DFT results

## H₂Cd₂O₃ (space group P3̄m1)
HISS results
calculated bandgap: 3.10 eV

## BiMg₅Ga₂ (space group I4/mmm)
HSE06 results
calculated bandgap: 0.00 eV

## SrSnO₃ (strontium tin oxide) (space group Cmcm), (110) slab, thickness t = 12.2 Å
HSE06 results
calculated bandgap: 3.45 eV
experiment: bulk SrSnO3 (Pnma): band gap = 4.16 eV

## Mo₄Zr(100) surface (space group I4/m), thickness t = 3.6 Å
HSE06 results
calculated bandgap: 0.00 eV

## CuTa(110) surface (space group P4/nmm), thickness t = 7.9 Å
vdW-DF3-opt1 results
calculated bandgap: 0.00 eV

## SrAg2Te2 (space group I4/mmm), (100) surface, 4.2 Å film
r2SCAN results
calculated bandgap: 0.63 eV

## CoZrSi(001) surface (space group Pnma), thickness t = 14.1 Å
HSE06 results
calculated bandgap: 0.00 eV

## Ba4IrS6 (space group R-3c)
LAK results
calculated bandgap: 0.00 eV

## In₃HfSc₂(101) surface (space group P4/mmm), thickness t = 6.1 Å
HSE06 results
calculated bandgap: 0.00 eV

## MgCaP(100) surface (space group I4/mmm), thickness t = 10.2 Å
r2SCAN results
calculated bandgap: 0.00 eV

## Ga₂La (space group P6/mmm)
HSE06 results
calculated bandgap: 0.00 eV
experiment: band gap = 0 eV (a metal, no gap)

## SrPdNiZn (space group R3m), (11-20) surface, 8.5 Å film
HSE06 results
calculated bandgap: 0.00 eV

## Sn₂Ge₃C(100) surface (space group Imm2), thickness t = 7.8 Å
PBEsol results
remark: doubtful: the gap is so narrow that the bands may be crossed or inverted
calculated bandgap: 0.14 eV

## Cu2SiSSe2 (space group Cmc21)
HSE06 results
calculated bandgap: 2.00 eV

## W₆NbTa₅ (space group Immm)
PBEsol results
calculated bandgap: 0.00 eV

## Al₃Co(100) surface (space group P4₂/mnm), thickness t = 12.4 Å
PBEsol results
calculated bandgap: 0.00 eV

## ZnRu₄V₃(112̄0) surface (space group R3̄m), thickness t = 10.5 Å
HSE06 results
calculated bandgap: 0.00 eV

## SnTiS₄ (space group C2/m)
HSE06+D3(BJ) results
calculated bandgap: 0.53 eV

## ordered MgTe₀.₅Se₀.₅ (space group P4/mmm)
PBEsol results
calculated bandgap: 0.71 eV

## Ni₄Pt₇(100) surface (space group P1̄), thickness t = 4.5 Å
PBEsol+SOC results
calculated bandgap: 0.00 eV

## Ce2O2S (space group P-3m1)
r2SCAN+D3(BJ) results
calculated bandgap: 0.00 eV

## Mg2ZrO4 (space group C2/m), (010) surface, 8.3 Å film
r2SCAN+rVV10 results
calculated bandgap: 2.20 eV

## In₃ScY₂Se₆(010) surface (space group C2/m), thickness t = 12.0 Å
r2SCAN results
calculated bandgap: 1.07 eV

## TaSnO₃(100) surface (space group C2), thickness t = 10.3 Å
HSE06 results
calculated bandgap: 1.35 eV

## ordered Mg₀.₂₅Cd₀.₇₅Te₀.₇₅Se₀.₂₅ (space group R3m)
HLE17 results
calculated bandgap: 1.71 eV

## InAl₄AgSe₈ (space group P4̄2m)
HSE06 results
calculated bandgap: 1.56 eV

## LaCsTe₂(112̄0) surface (space group R3̄m), thickness t = 7.0 Å
HSEsol results
calculated bandgap: 1.79 eV

## AlZn₂Ti₅(100) surface (space group I4/mmm), thickness t = 4.0 Å
HSE06 results
calculated bandgap: 0.00 eV

## Ru₄Fe₂Ti₃Si₃ (space group Imm2)
HSE06 results
calculated bandgap: 1.16 eV

## ordered ScOCl₀.₅Br₀.₅ (space group Pmm2), free-standing 2D crystal, 3-layer slab
LDA results
calculated bandgap: 2.86 eV

## TiLi₂TeO₆ (space group R3)
PBE0 results
calculated bandgap: 5.39 eV
experiment: TiLi2TeO6 (Pnn2): band gap = 3.67 eV

## AgScTe₂(001) surface (space group P4̄2₁m), thickness t = 18.2 Å
HSE06 results
calculated bandgap: 1.30 eV